CrNi5C2N2 (space group Cm)
functional: SevenNet-0 (machine-learned potential)
remark: doubtful: it relaxed to a cell whose proportions differ from the given one's by over 8%
polycrystalline transverse sound velocity: 1.958 km s⁻¹
ΘD (elastic): 313.7 K

Sc5CuS8 (space group F-43m), neutral vacant Sc site (VSc) (6-fold site), 28-atom supercell, elemental reference states
functional: DFT-LDA
remark: doubtful: it includes the strain energy of another functional's geometry
formation enthalpy: 8.34 eV

Mn2Co3Al (space group Cmmm)
functional: r²SCAN
volume per atom: 11.4 Å^3/atom

Cu4MnTe4 (space group I-42m), substitutional Re on the Mn site (ReMn), site fraction 1/4
functional: r²SCAN
ΔE_sub: 2.26 eV

BiNbO4 (space group P-1), substitutional Gd on the Bi site (GdBi) (6-fold site), site fraction 1/4
functional: HSE
calculated largest energy gap near the Fermi level: 3.684 eV
calculated highest occupied to lowest unoccupied eigenvalue gap: 3.684 eV
M_tot per cell: 7 Bohr magnetons
largest on-site spin moment: 6.844 Bohr magnetons
experimental value: undoped BiNbO4 (P-1): band gap = 3.36 eV (powder, diffuse reflectance)

Ru
functional: PBEsol+DMFT
highest long-lived on-site d-electron moment in the paramagnetic (PM) phase: 0.084 Bohr magnetons
maximum instantaneous local moment of a d shell: 1.585 Bohr magnetons
QP mass enhancement: 1.186

Sn5CdSe6 (space group C2/m)
functional: GGA-PBEsol
enthalpy of formation: -0.44 eV atom⁻¹

Ta8V8Fe5Co3 (space group P422)
functional: HSE
calculated electronic band gap: 0.00 eV